DFT results

crystal  symmetry  case  functional  remark  result  experiment
orthorhombic ordered La2Y2Sn0.5Ge1.5S  Amm2  -  MACE-MPA-0 (machine-learned potential)  -  ΔH_f -0.98 eV atom⁻¹  -
orthorhombic Sr-Hg-Sn compound SrHgSn2  Cmcm  -  MS-PBEl  -  D(E) averaged from about 0.2 eV below to about 0.2 eV above E_F 0.324 states/eV per atom  -
tetragonal Cu2ZnO4 (copper zinc oxide)  I41/a  ε_biax = +2.4% in the (001) plane  AM05  -  computed minimum direct band gap 0.537 eV  -
AgInSeTe  R3m  +1.2% biaxial strain in the (0001) plane  hybrid DFT (HSE06)  doubtful  mean magnitude of the group velocity on the Fermi surface 4.000 10⁵ m/s  -
trigonal CuAlF6 (copper aluminum fluoride)  P-3  -  DFT (r2SCAN)  doubtful  largest atomic spin magnetic moment 1.125 Bohr magnetons  -
orthorhombic Pb2CSn  Ama2  -  MACE-MPA-0 (machine-learned potential)  -  softest optical mode frequency at q = 0 (negative if unstable) 17.25 cm^-1  -
monoclinic Y6Si2PTe3  C2/m  ε_biax = +1% in the (001) plane  DFT (r2SCAN)  -  D(E) averaged from about 0.4 eV below to about 0.4 eV above E_F 0.230 states/eV per atom; E_strained − E_unstrained 2.133 meV atom⁻¹; ⟨σ_∥⟩ (tension positive) 1.273 GPa  -
monoclinic Pt-Cu-Al compound Pt2CuAl  P2/m  uniaxial [001] strain of -2%  DFT (r2SCAN)  -  unit-cell edge length a 4.342 Å; lattice constant b 2.937 Å; lattice constant c 4.730 Å; calculated density 14.07 g/cm^3; nearest-neighbor distance averaged over all atoms 2.610 Å; shortest Pt–neighbor distance in the first coordination shell 2.610 Å  -
CsZnP  P-6m2  -  hybrid DFT (HSE06)  -  calculated density 4.428 g/cm^3; nearest-neighbor distance averaged over all atoms 2.844 Å; unit-cell edge length a 4.129 Å; lattice constant c 5.824 Å; average Cs-site bond length (12 nearest neighbors) 3.763 Å  -
orthorhombic La-Li-Au-In compound La2LiAuIn4  Amm2  -  PET-OMat-S (machine-learned potential)  without LO-TO splitting  maximum zone-center phonon frequency (no LO-TO splitting) 344 cm^-1  -
trigonal NaPbLaBr6 (sodium lead lanthanum bromide)  P3  -  DFT (r2SCAN)  -  hole effective mass (harmonic mean over directions) 1.175 m_e  -
tetragonal Ba2Cd2AsSbF2  P4mm  -  DFT (PBEsol)  -  modulus of rigidity (Hill average) 25.49 GPa; modulus of elasticity (Hill average) 64.76 GPa; elastic stiffness constant C11 102.3 GPa; elastic stiffness constant C12 21.95 GPa; elastic stiffness constant C13 33.73 GPa  -
tetragonal Pt-Ni-Sn compound Pt4Ni3Sn  I4/mmm  NM calculation  hybrid DFT (HSE06)  -  D(E) averaged from about 0.4 eV below to about 0.4 eV above E_F 0.912 states/eV per atom  -
hexagonal HfN (hafnium nitride)  P-62m  ε_biax = +3% in the (0001) plane  DFT (r2SCAN)  -  volume per atom 13.2 Å³/atom  unstrained HfN (Fm-3m): volume 11.53 Å³/atom (diffraction)
hexagonal Co-Pb compound CoPb8  P-62m  -  vdW-DF3-opt2  -  volume per atom 27.8 Å³/atom  -
monoclinic RuZr5N5 (ruthenium zirconium nitride)  C2/m  -  PET-OMAD-S (machine-learned potential)  -  softest optical mode frequency at q = 0 (negative if unstable) -33.82 cm^-1  -